First-principles data

When the (010) surface of AlB3N3P (Cm) (5.6 Å film) is calculated with HSE06@PBE, the theoretical bandgap is 2.94 eV. When the (100) surface of C54 TiSi2 (Fddd) (7.1 Å film) is calculated with WC (remark: doubtful: it includes the strain energy of another functional's geometry), the γ$_{surf}$ is 2.31 J/m². When a 2D slab of monoclinic H$_4$FeMnO$_4$ (P2/m, No. 10) (2 layers) is calculated with r2SCAN+rVV10 (remark: not the ground state), the ionization potential (IP) is 1.46 eV. When the (11-20) surface of KSn2AsBr2 (P-6m2) (6.3 Å film) is calculated with GGA-PBEsol, the γ$_{surf}$ is 0.32 J/m². When the (101) surface plane of C16 Zr$_2$Fe (10.4 Å film) is calculated with LDA (remark: doubtful: it includes the strain energy of another functional's geometry), the γ$_{surf}$ is 2.09 J/m². When trigonal InGaPAs (P3m1, No. 156) is calculated with PET-OMAD-S+D3(BJ) (machine-learned potential), the ΔH$_f$ is -0.21 eV atom⁻¹. We ran r2SCAN+D4 on a neutral missing tellurium atom (VTe) in cinnabar mercuric telluride (under +2.25% of biaxial strain in the (0001) plane, 24-atom cell) and found that its theoretical maximum bandgap in the neighbourhood of the Fermi energy is 0.911 eV and its theoretical energy of the lowest unoccupied state relative to the highest occupied state is 0.911 eV. Experimentally, undoped HgTe (F-43m) has a band gap of 0 eV (a semimetal, at an unstated temperature). We ran PET-OMat-S (machine-learned potential) on a neutral missing indium atom (VIn) (site 1 of 3) in rhombohedral ScIn$_3$O$_6$ (R3, No. 146) (30-atom cell, from the pure elements) and found that its energy of formation is 8.08 eV. When the (010) surface plane of orthorhombic HfTaSi (Ima2, No. 46) (9.5 Å film) is calculated with GGA-PBEsol, the density of electronic states g(E) within roughly 0.2 eV on either side of the Fermi level is 0.862 states/eV per atom. We ran PW91 on HfWCN (P3m1) and found that its density of electronic states g(E) within roughly 0.4 eV on either side of the Fermi level is 0.373 states/eV per atom. When the (110) surface plane of zinc-blende cadmium selenide (11.0 Å film) is calculated with HSE06@PBE, the ionization potential (IP) is 6.24 eV. Measurements on CdSe (phase not stated) find an ionisation energy of 6.62 eV (single crystal, (110) face, 1x1 surface). We ran HSEsol on SnGeC2 (P3m1) and found that its theoretical maximum bandgap in the neighbourhood of the Fermi energy is 2.248 eV and its theoretical energy of the lowest unoccupied state relative to the highest occupied state is 2.248 eV.